Task: estimate the PBEsol+U+V (U and V by linear response) result for rhombohedral perovskite CuLaO3 (element: Cu).
Answer: PBEsol+U+V max. site moment 0.79 μ_B

Task: estimate the r²SCAN result for Cu4Y3Ge4 [Immm, No. 71].
Answer: bulk modulus B 106 GPa

Q: What does r²SCAN give for Ni11Ca3B4 [P6/mmm, No. 191]?
A: The cell volume per atom is 11.8 A^3/atom.

Task: estimate the GGA-PBEsol result for MnTiH4 [P4/mmm, No. 123].
Answer: largest atomic magnetic moment 1.41 μ_B, saturation magnetization 0.00 T, magnitude of the spin polarization at the Fermi level 0.0 % and E(lowest non-FM order) − E(FM) -4 meV per magnetic atom

Task: estimate the r²SCAN result for Pb8ZrS [P3m1, No. 156].
Answer: largest atomic magnetic moment 0.16 μ_B, saturation magnetization 0.01 T, magnitude of the spin polarization at the Fermi level 0.0 % and E(lowest non-FM order) − E(FM) 16 meV per magnetic atom

Q: What does r²SCAN+U linear response give for PdFeF5 [P-1, No. 2] (transition: Curie)?
A: The mean-field TC from linear-response exchange parameters is 474 K, the Weiss constant θ from linear-response Jij is -312 K and the width of the magnon spectrum calculated by linear response is 139 meV.

Q: What does HSE give for SnRb4SeCl4 [C2/m, No. 12]?
A: The calculated minimum direct band gap is 2.53 eV.

Task: estimate the GGA-PBE result for NiCrAs [P4/nmm, No. 129].
Answer: cell volume per atom 13.4 A^3/atom
Experiment gives NiCrAs (P-62m) a volume of 13.09 Å³/atom (diffraction).

Q: What does HSE give for cobalt diarsenide [P2_1/c, No. 14]?
A: The calculated bandgap is 0.27 eV.
Measurements on it find a band gap of 0.35 eV (thermal gap, approximate).

Task: estimate the r²SCAN result for SnTi3H2 [P4_2/mmc, No. 131].
Answer: formation energy -0.48 eV/atom

Q: What does r²SCAN give for Tc2ZnO6 [P4_2/mnm, No. 136]?
A: The calculated minimum direct band gap is 0.36 eV.

Q: What does HSE give for Rb2NaIrBr6 [P-3m1]?
A: The calculated minimum direct band gap is 3.18 eV.